First-principles data

Ni12Lu2As7 in P-6, no. 174 was studied in r2SCAN meta-GGA, where its mismatch between the filled Ni d states and copper's equals 0.82 eV. Within r²SCAN+rVV10, Sr in Fm-3m (no spin) is found to have a volume of 56 Å³/atom. In the lab, Sr (Fm-3m) shows a volume of 56.32 Å³/atom (diffraction). Within DFT (PBE), PdNiCs2F6 in Fm-3m, no. 225 is found to have a formation energy of -2.0 eV/atom. RhSbSe in P213 was studied in r2SCAN meta-GGA, where its density equals 8.36 g/cm³, its energy above competing phases equals -126 meV/atom and its cohesive energy equals 4.14 eV/atom. When it is measured, the density is 8.56 g/cm³ (pyrite type, 298 K, ordered, X-ray density). Within r2SCAN meta-GGA, Be4MnZr in F-43m, no. 216 is found to have a largest atomic moment of 2.30 μB, a magnetisation of 0.18 T, a size of the spin polarisation at Fermi level of 100 % and a lead of parallel spins over the best other order of 182 meV per magnetic atom. Within r2SCAN meta-GGA, ZrZnF6 in R-3, no. 148 (ISPIN = 1) is found to have a volume of 15 Å³/atom. LaAgTiO4 in P4/nmm was studied in HSE06 hybrid DFT, where its theoretical least direct gap equals 3.30 eV. Co6MgP4 in P-6m2, no. 187 was studied in r2SCAN meta-GGA, where its volume equals 11 Å³/atom. Experiment gives it a volume of 11.62 Å³/atom (diffraction). Ag4Ca9Si5 in P4/mmm, no. 123 was studied in r2SCAN meta-GGA, where its volume equals 28 Å³/atom. Within DFT (PBE), CsTl in I4/mmm is found to have a density of 5.30 g/cm³, an energy above competing phases of 15 meV/atom and a cohesive energy of 1.48 eV/atom. Within r2SCAN meta-GGA, Nb7B2C6 in P-3m1, no. 164 is found to have a net magnetic moment of 0.0 μB/atom. MnBeCl4 in Pc, no. 7 was studied in r²SCAN+U, where its formation energy equals -1.6 eV/atom.